When Tl2LaP2S7 in C2/m is calculated with r²SCAN+rVV10, the theoretical band gap is 2.40 eV.
We ran r²SCAN+rVV10 on the Li2CuI3(010) surface in Cmc21 and found that its E_surf is 0.22 J/m².
When Li2Mg22N7F25 in P4/mmm is calculated with HSE06, the theoretical band gap is 4.43 eV.
When In3AsS3 in R-3m is calculated with HSE06, the theoretical band gap is 0.71 eV.
When the (0001) surface of In2Nb6P3S6 in P-62m is calculated with r2SCAN (remark: on (0001), next to In), the E_ads(dissociated H2, adjacent fragments, r2SCAN) is 0.87 eV.
We ran r2SCAN on Hf7B10N2 in P-6m2 and found that its shear modulus is 227 GPa and its Young's modulus (Y) is 528 GPa.
When MnIrP in Pnma is calculated with r2SCAN, the total magnetic moment per atom is 1.19 Bohr magnetons per atom.
Measurements on Au (Fm-3m) find a volume of 16.96 Å³/atom (diffraction). We ran r²SCAN+rVV10 on Au in Fm-3m and found that its volume is 17.2 A^3/atom.
When distorted perovskite strontium hafnium sulfide is calculated with HSE06, the theoretical minimum direct band gap is 2.31 eV and the theoretical E_gap with SO coupling is 2.21 eV.
We ran r2SCAN on CdZnSn2O6 in Ibca and found that its mass per unit volume is 6.84 g/cm^3, its E_hull (compound itself excluded from the hull) is 68 meV per atom and its cohesive energy (E_coh) is 4.25 eV atom⁻¹.
When SnAs3 in R-3m is calculated with r²SCAN+rVV10, the volume is 25.9 A^3/atom.
We ran r2SCAN on Zr2O in I41/amd and found that its E_form is -1.91 eV atom⁻¹.
We ran r2SCAN on Mg3Ti2H in P63/mmc (non-spin-polarized) and found that its E_form is -0.04 eV atom⁻¹.
We ran RPBE on the Ti3TaN4(100) surface in Pm-3m and found that its RPBE-calculated adsorption energy E_ads for CO is -0.95 eV.
We ran HSE06 on Na3AgO in Pm-3m and found that its volume is 19.9 A^3/atom.
We ran r2SCAN on Be11GeSe12 in P-31m and found that its E_form is -0.39 eV atom⁻¹.